theta-Al2O3 (space group C2/m) by r2SCAN => a 11.81 Å, length of lattice vector b 2.909 Å, c-axis lattice parameter 5.620 Å [experiment: a = 11.86, c = 5.63 Å (powder, X-ray diffraction, on the paper's own axes)]
PbSnSSe (space group P2/m), Ga substituting for Pb (next to 4 S and 2 Se), 1 in 8 by r2SCAN (remark: doubtful: the cells may differ in a second way, such as a distortion that only some of them made, so their differences needn't come from the stated change) => a 7.298 Å, length of lattice vector b 4.233 Å, c-axis lattice parameter 7.382 Å, avg. dopant–NN distance (6 neighbors) 3.038 Å, per-atom volume change ΔV/V0 -0.457 %
Sc3GaAl4N8 (space group Cm), Sr substituting for Sc (site 1 of 3), 1 in 6 by HSE06 => a 21.39 Å, length of lattice vector b 3.283 Å, c-axis lattice parameter 5.758 Å, avg. dopant–NN distance (4 neighbors) 2.335 Å, per-atom volume change ΔV/V0 2.720 %
Ni1 Ti2 W1 (space group Fm-3m) by r2SCAN => a 6.146 Å
HgZn3S4 (space group R3m) by HSE06 => a 3.911 Å, c-axis lattice parameter 77.37 Å
Ti2NbAl3 (space group Cmmm) by r2SCAN => a 3.978 Å, length of lattice vector b 11.94 Å, c-axis lattice parameter 4.092 Å
Ge8 Si1 Sn3 (space group Pmm2) by r2SCAN => a 4.141 Å, length of lattice vector b 4.163 Å, c-axis lattice parameter 17.74 Å
In1 Ir4 Sb3 Sr2 (space group C222), Ge_Sb defect (4-fold site), 1/9 substitution by r2SCAN => a 6.269 Å, length of lattice vector b 6.269 Å, c-axis lattice parameter 11.02 Å, avg. dopant–NN distance (4 neighbors) 2.565 Å, per-atom volume change ΔV/V0 -1.121 %